## CoO4SiZn in #74, (100)-plane biaxial strain: +2%, cell clamped out of plane
GGA-PBEsol results
average distance from each atom to its closest neighbor: 1.868 Å
shortest center-to-vertex distance in the Co coordination polyhedron: 1.951 Å
maximum first-shell Co–neighbour separation r_max: 2.067 Å

## BiGeSbTe4 in #10
GGA-PBE results
V/N: 31.4 A^3/atom

## Cu2Se2Tl in #139, (100) in-plane biaxial strain of -2.4%
PET-MAD-S 1.6 (machine-learned potential) results
strain energy: 5.363 meV/atom
average in-plane stress (tensile positive): -1.730 GPa

## AgCr2InO8 in #82, (001) in-plane biaxial strain of -0.8%
GGA-PBE results
remark: doubtful
strain energy: 0.699 meV/atom
average in-plane stress (tensile positive): -1.073 GPa

## LaRhSi3 in #107, using the LaRhGe3 cell parameters
rSCAN results
calculated VBM–CBM gap: 0.00 eV
measured: unstrained LaRhSi3 (I4mm): band gap = 0 eV (a metal, no gap)

## rutile-type silica
GGA-PBE results
energy per atom referenced to the P213 structure: 191.1 meV/atom

## AlO6Pb2Ta in #123, sheared by +4.5% between the [001] and [110] axes
GGA-PBEsol results
remark: doubtful: the differences between the cells may be largely numerical noise or rounding
average electron effective mass: 0.41 m₀

## InGaSeTe in P-6m2, at 1 GPa
PBE+D3(BJ) results
remark: without LO-TO splitting
highest Γ-point phonon frequency: 283 cm-1

## ferrous chloride, isolated sheet
AM05 results
density of electronic states g(E) within roughly 0.2 eV on either side of the Fermi level: 0.804 states/eV per atom
spin polarization near the Fermi level: -100 %
average two-dimensional elastic modulus E_2D: 40.20 N/m
maximum local spin moment: 3.549 μ_B

## PtS6TiZr, isolated sheet, biaxially strained in plane by +3%
PBE+SOC results
calculated E_g (direct): 1.210 eV

## Ga4Mn in #229
rVV10 results
remark: doubtful
density of electronic states g(E) within roughly 0.4 eV on either side of the Fermi level: 0.370 states/eV per atom

## trigonal Te in P3221
GGA-PBE results
frequency of the lowest Γ-point optical mode (negative values denote imaginary frequencies): 81.50 cm-1

## fluorite-type cobalt disilicide, (110) in-plane biaxial strain of -1.6%
PET-MAD-S 1.6 (machine-learned potential) results
frequency of the lowest Γ-point optical mode (negative values denote imaginary frequencies): 307.5 cm-1

## CaAgZn in C2/m, -0.75% biaxial strain in the (001) plane
PET-OMAD-S (machine-learned potential) results
V/N: 21.0 A^3/atom

## Al2PAs in P3m1
GLLB-SC results
average electron effective mass: 0.33 m₀

## MgO4Zn3 in #9, (001) in-plane biaxial strain of -1%
DFT-LDA results
calculated VBM–CBM gap: 1.31 eV
measured: Mg0.25Zn0.75O (alloy, wurtzite, P63mc): band gap = 3.8 eV (film, 300 K, optical absorption)